{"formula": "ordered Ge0.25Si0.75O2", "sg": "C2", "case": "-1% isotropic strain within the (001) plane", "xc": "rev-vdW-DF2", "electron effective mass [electron masses]": 0.57}
{"formula": "titanium tantalum aluminum carbide (TiTa7Al2C6)", "sg": "P3m1", "case": "-1.5% isotropic strain within the (0001) plane", "xc": "DFT-r2SCAN", "density of states within about 0.4 eV of the Fermi level [states/eV per atom]": 0.244, "energy relative to the unstrained cell [meV/atom]": 9.483, "mean in-plane stress, positive in tension [GPa]": -8.041}
{"formula": "hafnium tungsten oxide (HfWO5)", "sg": "I4mm", "case": "6 GPa", "xc": "DFT-PBE", "volume [Å³ per atom]": 19}
{"formula": "MoSiC2", "sg": "P3m1", "case": "+2% isotropic strain within the (10-10) plane", "xc": "PET-MAD-S 1.6 (machine-learned potential)", "remark": "without LO-TO splitting", "highest zone-center phonon [cm⁻¹]": 762}
{"formula": "Rb2SBr3I3", "sg": "R3m", "case": "+4.5% shear strain between [0001] and [1-100]", "xc": "PBE0@PBE", "calculated smallest direct gap [eV]": 2.429}
{"formula": "titanium nitride (TiN)", "xc": "SCAN", "volume [Å³ per atom]": 9, "measured": "volume = 9.49 Å³/atom (diffraction)"}
{"formula": "α-quartz BeF2", "sg": "P3121", "case": "+1.5% biaxial strain in the (0001) plane, other dimensions held", "xc": "GW (G₀W₀@PBE)", "calculated band gap [eV]": 12.9}
{"formula": "CoAgCu6", "sg": "P4/mmm", "case": "-1% biaxial strain in the (001) plane", "xc": "DFT-PBE", "lattice constant a [Å]": 3.667, "lattice constant c [Å]": 7.412, "density [g/cm³]": 9.129, "mean distance to the nearest neighbour [Å]": 2.547, "shortest distance from Ag to its first shell of neighbours [Å]": 2.593, "longest distance from Ag to its first shell of neighbours [Å]": 2.685}
{"formula": "yttrium lead niobium oxide (YPb2NbO6)", "sg": "Amm2", "xc": "DFT-PBEsol", "electron effective mass [electron masses]": 0.44}
{"formula": "MgSnZn2O4", "sg": "C2/m", "case": "at 8 GPa", "xc": "PBE+D3(BJ)", "volume [Å³ per atom]": 11}
{"formula": "titanium tungsten oxide (Ti3WO8)", "sg": "P1", "xc": "HSE03", "largest spin moment on one atom [μB]": 0.583}
{"formula": "copper aluminum oxide (CuAlO2)", "sg": "Cmc2_1", "case": "2.5 GPa", "xc": "DFT-PBE", "calculated smallest direct gap [eV]": 0.270}
{"formula": "yttrium scandium antimonide (YScSb4)", "sg": "Amm2", "xc": "PET-OMat-S (machine-learned potential)", "volume [Å³ per atom]": 26}
{"formula": "K3ScCl6", "sg": "Fm-3m", "xc": "DFT-PBEsol", "remark": "doubtful", "hole mass (harmonic mean over directions) [m_e]": 2.092}
{"formula": "titanium vanadium carbide (TiVC2)", "sg": "R-3m", "case": "biaxially strained by +2% in the (11-20) plane, cell otherwise fixed", "xc": "vdW-DF", "density of states within about 0.2 eV of the Fermi level [states/eV per atom]": 0.456, "mean Fermi velocity [10⁵ m/s]": 3.788}
{"formula": "MgYGaSnN4", "sg": "Pm", "xc": "PET-OMat-S (machine-learned potential)", "formation energy [eV per atom]": -0.6}
{"formula": "B27 TiSi", "case": "+1.5% isotropic strain within the (001) plane", "xc": "DFT-r2SCAN", "volume [Å³ per atom]": 15}
{"formula": "ordered K0.5Li0.5BiO3", "sg": "R32", "xc": "SevenNet-l3i5 (machine-learned potential)", "lowest optical phonon at the zone centre (negative if imaginary) [cm⁻¹]": -176.0}
{"formula": "scandium antimonide (ScSb)", "sg": "Fm-3m", "case": "keeping the ScSe lattice", "xc": "DFT-PBEsol", "density of states within about 0.2 eV of the Fermi level [states/eV per atom]": 0.180, "mean Fermi velocity [10⁵ m/s]": 7.981}
{"formula": "Ga3Al2BN6", "sg": "P3m1", "xc": "DFT-PBE", "electron effective mass [electron masses]": 0.26}
{"formula": "cadmium indium aluminum oxide (CdInAlO4)", "sg": "R3m", "case": "uniaxial strain ∥ [11-20]: +2%", "xc": "DFT-PBEsol", "energy relative to the unstrained cell [meV/atom]": 1.843, "uniaxial stress, positive in tension [GPa]": 2.498}
{"formula": "Ba2FeNbO6", "sg": "Fm-3m", "xc": "PBE+U", "volume [Å³ per atom]": 14}
{"formula": "rubidium gold sulfide (Rb4Au6S5)", "sg": "P31m", "xc": "DFT-PBEsol", "calculated smallest direct gap [eV]": 2.176}
{"formula": "titanium niobium silicide (TiNbSi2)", "sg": "Immm", "case": "-0.5% isotropic strain within the (001) plane", "xc": "DFT-PBEsol", "volume [Å³ per atom]": 15}